DFT results

Formula; Space group; System; Method; Remark; Result; lab value
Mg2SiO4; Fd-3m; -; PW91; -; calculated bandgap 4.84 eV; Mg2SiO4 (forsterite, Pnma): optical gap 7.5 eV (single crystal, onset of absorption, possibly excitonic, band gap may be higher, optical transmission)
In6PAs5; P3m1, No. 156; (0001)-plane biaxial strain: -2.4%; PBEsol; -; calculated bandgap 0.00 eV; -
Pb2InNbO6; Amm2; -; PBEsol; -; calculated minimum direct energy gap 2.841 eV; -
Zn4Te3S; P-43m, No. 215; (001)-plane biaxial strain: -2.4%; rSCAN; -; hole eff. mass (directional harmonic avg.) 0.252 m_e; -
LuGd2Ru4Ge4; Immm; -; PBE+U; -; maximum site-projected spin moment 6.940 Bohr magnetons; -
LiAgClBr; P4/mmm, No. 123; (100)-plane biaxial strain: -2.4%; PBE; -; "energy relative to the unstrained structure 4.493 meV atom⁻¹; average in-plane stress (σxx + σyy)/2 (tensile > 0) -1.266 GPa"; -
ZnSiSb2; P4/mmm, No. 123; fixed ZnSiBi2 cell; r2SCAN; -; N(E) within ~0.2 eV of EF 0.479 states/eV per atom; -
AlBNP; P-6m2, No. 187; -; PBE+D3(BJ); without LO-TO splitting; highest-frequency Γ mode without LO–TO splitting 1022 cm^-1; -
FePtNi2; Pmm2, No. 25; uniaxially strained by +1.5% along [100], zero transverse strain; PBEsol; -; net spin moment 1.18 μB per atom; -
In2PN; R3m, No. 160; -; PBE; -; formation energy per atom 0.11 eV per atom; -
Sn2GeSi7; Cm, No. 8; (010)-plane biaxial strain: -2%; GLLB-SC; -; calculated minimum direct energy gap 0.758 eV; -
rock salt CdO; -; under 16 GPa pressure; r2SCAN; -; cell volume per atom 12.1 Å3/atom; CdO (Fm-3m) at ambient pressure: volume 12.94 Å³/atom (diffraction)
Sn2SSe3; P-3m1; P-3m1 order with 12% unlike pairs; HSE06@PBE; -; calculated bandgap 1.31 eV; -
SnTiO2Se; Pmm2, No. 25; under 20 GPa pressure; PBEsol; -; "distance from Se to its farthest first-shell neighbor 2.704 Å; (V − V0)/V0 -19.94 %"; -
Au3AgSn4; P2/m, No. 10; -; PET-OMat-S (machine-learned potential); -; softest optical mode frequency at q = 0 (negative if unstable) 29.02 cm^-1; -
PtPd2NiGe4; Pm, No. 6; (001)-plane biaxial strain: -0.5%; AM05; -; N(E) within ~0.2 eV of EF 0.325 states/eV per atom; -
Al2PAs; P3m1, No. 156; (0001)-plane biaxial strain: +3%; PBE+D3(BJ); -; "energy relative to the unstrained structure 20.66 meV atom⁻¹; average in-plane stress (σxx + σyy)/2 (tensile > 0) 4.898 GPa"; -
W6Mo; R-3, No. 148; (0001)-plane biaxial strain: +3%; PBE; doubtful; N(E) within ~0.2 eV of EF 0.459 states/eV per atom; -
WGeSi; I4mm; -0.75% biaxial strain in the (001) plane; PBE; -; cell volume per atom 14.4 Å3/atom; -
Ba4AlSn3; Pmm2, No. 25; -; RPBE; -; formation energy per atom -0.65 eV per atom; -
Ag2LiScCl6; Fm-3m, No. 225; under 1.5 GPa pressure; HSE06; -; calculated bandgap 3.09 eV; -
GePbCSn; P-4m2; -2.4% biaxial strain in the (001) plane; PET-OMAD-S (machine-learned potential); -; "energy relative to the unstrained structure 7.171 meV atom⁻¹; average in-plane stress (σxx + σyy)/2 (tensile > 0) -2.109 GPa"; -
Hg2Sn2SeTe3; P4/mmm, No. 123; -; PBE; -; formation energy per atom -0.17 eV per atom; -
ZrTiSe2Te2; -; sheet, +1.5% biaxial strain in its plane; PW91; doubtful; workfunction 5.00 eV; -
GaAlAsSb; Pmm2; -; PBE; -; bulk modulus K 54 GPa; -
LiSnN; P63mc; -; PBE+D2; doubtful: it includes the strain energy of another functional's geometry; formation energy per atom -0.38 eV per atom; -
Si3C5; -; two-dimensional crystal; PBEsol+D3(BJ); doubtful; ionization potential 4.81 eV; -
Ga3N2P; P3m1, No. 156; (0001)-plane biaxial strain: -3%; r2SCAN; -; N(E) within ~0.4 eV of EF 0.071 states/eV per atom; -
CdHgSe2; P-4m2, No. 115; (001)-plane biaxial strain: -3%; r2SCAN+rVV10; -; cell volume per atom 28.4 Å3/atom; -
luzonite-type InGa3P4; -; -; SCAN; -; cell volume per atom 21.7 Å3/atom; -
Co3NiSi8; C2/m, No. 12; uniaxially strained by -3.6% along [001], zero transverse strain; PBEsol; -; calculated bandgap 0.00 eV; -
KFe2As2; I4/mmm, No. 139; -; PBEsol; -; cell volume per atom 18.9 Å3/atom; -